Calculated properties

DFT (PBEsol) predicts that hexagonal BP (boron monophosphide) (No. 187) has a formation energy of 0.78 eV/atom. In the lab, BP (F-43m) shows a formation enthalpy of -115 kJ/mol (give or take 0.024, from β-rhombohedral boron and white phosphorus, at 298 K, by fluorine combustion calorimetry).
PET-OMAD-S (machine-learned potential) predicts that B27 titanium monosilicide has a formation energy of -0.86 eV/atom. Experiment gives it a formation enthalpy of -39.2 kcal/mol (orthorhombic).
DFT (PBEsol) predicts that hexagonal ordered Hf0.5Zr0.5NbN2 (No. 187) has a formation energy of -1.56 eV/atom.
PET-OMAD-S (machine-learned potential) gives tetragonal InGa2Sb3 (No. 119) a formation energy of -0.10 eV/atom.
revPBE gives tetragonal MoCoRhCu (No. 119) (remark: doubtful: it includes the strain energy of another functional's geometry) a formation energy of 0.14 eV/atom.
DFT (PBE) predicts that rhombohedral WTiC (No. 160) has a formation energy of -0.39 eV/atom.
PET-OMAD-S (machine-learned potential) predicts that tetragonal ordered CuAl0.5In0.5Te2 (No. 82) has a formation energy of -0.24 eV/atom.
DFT-LDA predicts that tetragonal ScAl2N3 (No. 119) has a formation energy of -1.74 eV/atom.
DFT-LDA predicts that tetragonal thallium indium selenide (remark: doubtful: it includes the strain energy of another functional's geometry) has a formation energy of -0.44 eV/atom.
SevenNet-0 (machine-learned potential) predicts that Hf2TiC3 (P-3m1) has a formation energy of -0.93 eV/atom.
rSCAN gives rock-salt zinc monoselenide a formation energy of -0.52 eV/atom. Experiment gives ZnSe (F-43m) a formation enthalpy of -163 kJ/mol (298 K).
DFT (PBE) gives cubic Ag2Sn (No. 225) a formation energy of 0.13 eV/atom.